Within r2SCANh, triclinic Au2N4SeTe in P-1, #2 (P-1 order with 100% unlike pairs) is found to have a calculated band gap of 1.69 eV.
Within HSE06+D3(BJ), monoclinic HfSe2Te2Ti in Cm, #8 is found to have a calculated band gap of 0.00 eV.
Within rev-vdW-DF2, H2MnO2 in C2/m (-2% biaxial strain in the (001) plane) is found to have a calculated band gap of 0.89 eV.
monoclinic Mn2S6Ta in C2/m, #12 (spins ferromagnetic) was studied in r2SCAN+D3(BJ), where its calculated band gap equals 0.00 eV.
rhombohedral Hg2SSe in R3m, #160 (R3m order with 25% unlike pairs) was studied in HSE06 hybrid DFT, where its calculated band gap equals 0.00 eV.
Within DFT (PBEsol), monoclinic CsO2Rb in C2/c, #15 is found to have a calculated band gap of 2.02 eV.
Within PBEsol+D3, C22H14N2 in P21/c (at 2 GPa) is found to have a calculated band gap of 1.75 eV.
Within HSE06+D3, orthorhombic C4H10N2O4 in P212121, #19 (-0.5% biaxial strain in the (001) plane) is found to have a calculated band gap of 6.62 eV. As measured, unstrained C4H10N2O4 (P212121) has an optical gap of 5.1 eV (single crystal, UV-vis absorbance and diffuse reflectance edge).
monoclinic C18H8N4O2 in P21/c, #14 (at 2 GPa) was studied in DSH, where its calculated band gap equals 2.71 eV.
Within HSE06 hybrid DFT, tetragonal Ni4PdPt3 in P4mm, #99 is found to have a calculated band gap of 0.00 eV.
Within DSH, hexagonal CsS4TlY2 in P-6m2, #187 (on the lattice of CsY2TlSe4) is found to have a calculated band gap of 3.16 eV.
Within HISS, tetragonal GaHgVZn in I4/mmm, #139 is found to have a calculated band gap of 0.00 eV.